Calculated properties

When CuLiNa3TeO6 in C2 is calculated with r2SCAN, the site-projected magnetic moment of Cu is 0.67 Bohr magnetons.

When Ti12CoIn3 in P4/mmm is calculated with r2SCAN, the site-projected magnetic moment of Co is -1.49 Bohr magnetons.

When Al5ZnBa2 in Cmcm is calculated with r2SCAN, the site-projected magnetic moment of Zn is 0.04 Bohr magnetons.

We ran r2SCAN on Fe4Ni5Rh2 in P-1 and found that its site-projected magnetic moment of Rh is 0.71 Bohr magnetons.

We ran r²SCAN+U on NiKAsF6 in P3 and found that its site-projected magnetic moment of Ni is 1.72 Bohr magnetons.

We ran r²SCAN+rVV10 on EuIBr in Pnma and found that its site-projected magnetic moment of Eu is 6.92 Bohr magnetons and its site-projected magnetic moment of I is -0.03 Bohr magnetons.

We ran r2SCAN on ScPtCa2O6 in P21/c and found that its site-projected magnetic moment of Pt is 0.32 Bohr magnetons.

When RbNpO2(CO3) in Pmn21 is calculated with r²SCAN+U, the site-projected magnetic moment of Np is 1.57 Bohr magnetons.

We ran r²SCAN+rVV10 on PuH2Cl6 in C2/c and found that its site-projected magnetic moment of Pu is 3.80 Bohr magnetons.

We ran r2SCAN on MnP-type CoAs and found that its site-projected magnetic moment of Co is 0.38 Bohr magnetons.

We ran r2SCAN on NiV6As in Pm-3 and found that its site-projected magnetic moment of V is 0.35 Bohr magnetons and its site-projected magnetic moment of Ni is 0.49 Bohr magnetons.

When Ag5ZrMg4 in P4/mmm is calculated with r2SCAN, the site-projected magnetic moment of Zr is 0.48 Bohr magnetons.

We ran r2SCAN on Al8Fe9Sc2 in R-3m and found that its site-projected magnetic moment of Sc is -0.39 Bohr magnetons.

When C12H16N2NiO8 in P-1 is calculated with r²SCAN+rVV10, the site-projected magnetic moment of N is 0.04 Bohr magnetons and the site-projected magnetic moment of Ni is 1.67 Bohr magnetons.

Experimentally, MnMgO3 (R-3) has an ordered moment of 2.527 μB (for Mn, 3 K, powder neutron diffraction). When ilmenite-type MnMgO3 is calculated with r²SCAN+U, the site-projected magnetic moment of Mn is 2.64 Bohr magnetons.

We ran r2SCAN on NpK2SbO6 in Fm-3m and found that its site-projected magnetic moment of Np is 1.80 Bohr magnetons.

We ran r2SCAN on Hf3NbMn4 in Pmmm and found that its site-projected magnetic moment of Nb is -1.04 Bohr magnetons.

We ran r2SCAN on YFe6Co6 in Immm and found that its site-projected magnetic moment of Y is -0.29 Bohr magnetons.

When Rb4KCe3Se8 in R-3m is calculated with r²SCAN+rVV10, the site-projected magnetic moment of Ce is 0.43 Bohr magnetons.

We ran r2SCAN on AlYSr in Cmcm and found that its site-projected magnetic moment of Sr is 0.06 Bohr magnetons and its site-projected magnetic moment of Y is 0.19 Bohr magnetons.

When C20H32CoN6O12 in P-1 is calculated with r²SCAN+rVV10, the site-projected magnetic moment of Co is 2.58 Bohr magnetons.

When Co3FeZr4 in I4/mmm is calculated with r2SCAN, the site-projected magnetic moment of Zr is -0.31 Bohr magnetons and the site-projected magnetic moment of Fe is 1.55 Bohr magnetons.

When NbCr2Ni9 in P4/mmm is calculated with r2SCAN, the site-projected magnetic moment of Cr is 2.75 Bohr magnetons.

We ran r2SCAN on FeMnTi2 in P4/mmm and found that its site-projected magnetic moment of Ti is -0.87 Bohr magnetons, its site-projected magnetic moment of Mn is 2.57 Bohr magnetons and its site-projected magnetic moment of Fe is 1.62 Bohr magnetons.